Computed values

We ran PBEsol+D3(BJ) on PbHg₂Te₃ (P3̄m1) (at a pressure of 2 GPa) and found that its V/N is 26.9 Å³/atom.
When Fe₄Pt₃Ag₂ (C2/m) is calculated with PBEsol+DMFT, the largest persistent d-electron local moment in the paramagnet is 2.693 Bohr magnetons and the maximum short-time (τ = 0) d-shell moment is 2.859 Bohr magnetons.
When manganese(II) pyroarsenate (C2/m) (AFM, alternating (100) planes) is calculated with optPBE-vdW (remark: doubtful: it includes the strain energy of another functional's geometry), the ΔE vs. FM start is -24.25 meV per Mn atom.
We ran TASK on ordered Hf₀.₇₅Ti₀.₂₅SSe (P3̄m1) (+1% (0001) biaxial strain) and found that its calculated lowest direct band-gap energy E_dir is 0.608 eV.
We ran r2SCAN meta-GGA on CdSnGeO₅ (C2/c) and found that its V/N is 12.8 Å³/atom.
We ran r2SCAN meta-GGA on MgY₂Ni₄Si₃ (P4̄m2) and found that its density of states within about 0.2 eV of the Fermi energy is 0.609 states/eV per atom.
We ran DFT (PBEsol) on Sr₃Rh₇Cu₂ (R3̄m) and found that its stiffness matrix element C33 is 220.2 GPa, its stiffness matrix element C44 is 52.02 GPa, its Poisson's ratio (Voigt–Reuss–Hill average) is 0.336, its vL (polycrystal) is 4.757 km s⁻¹, its polycrystalline shear wave velocity is 2.364 km s⁻¹ and its Debye temperature derived from elastic moduli is 305.1 K.
We ran HSE06 hybrid DFT on Al3B5N8 (P-6m2) and found that its calculated lowest direct band-gap energy E_dir is 4.056 eV.
When Fe₂Co₂Sn (R3̄m) is calculated with DFT-LDA, the stiffness matrix element C13 is 131.7 GPa, the stiffness matrix element C33 is 326.8 GPa, the stiffness matrix element C44 is 67.13 GPa, the largest atomic spin magnetic moment is 2.459 Bohr magnetons, the MAE per atom (> 0 for easy axis) is 0.096 meV atom⁻¹ and the uniaxial magnetocrystalline anisotropy constant Ku (positive for easy axis) is 1.277 MJ/m³.
When BiInSb₂Te₆ (Imm2) is calculated with r2SCAN meta-GGA, the a is 4.438 Å, the b-axis lattice constant is 6.312 Å, the c-axis length is 23.15 Å, the mass density is 6.826 g/cc, the average nearest-neighbour interatomic distance is 3.102 Å and the distance from indium to the closest atom in its first coordination shell is 3.166 Å.
We ran r2SCAN meta-GGA on Y₅Cu₄Al (P4/mmm) and found that its bulk modulus K is 72 GPa.
When ordered HfGe₀.₅Si₀.₅O₄ (P2/m) (lattice parameters set to Hf₂SnSiO₈ values) is calculated with DD-RSH-CAM, the calculated lowest direct band-gap energy E_dir is 4.326 eV.
When ordered Mg₀.₅Cd₀.₅Pt₂Ga (Cmmm) is calculated with r2SCAN+rVV10, the formation energy per atom is -0.61 eV/atom.
When orthorhombic beryllium silicon nitride (Pna2₁) (-1.5% (001) biaxial strain) is calculated with HSE06 hybrid DFT, the V/N is 8.1 Å³/atom. When unstrained BeSiN2 (Pna21) is measured, the volume is 8.36 Å³/atom (diffraction).
When D019 Ni₃In (AFM, alternating (0001) planes) is calculated with DFT (PBEsol), the V/N is 12.5 Å³/atom.
When PbH₃Br (Cmc2₁) (at a pressure of 7.5 GPa) is calculated with HSE06+BSE, the index of refraction n at a wavelength of 589 nm accounting for electron-hole attraction is 2.575.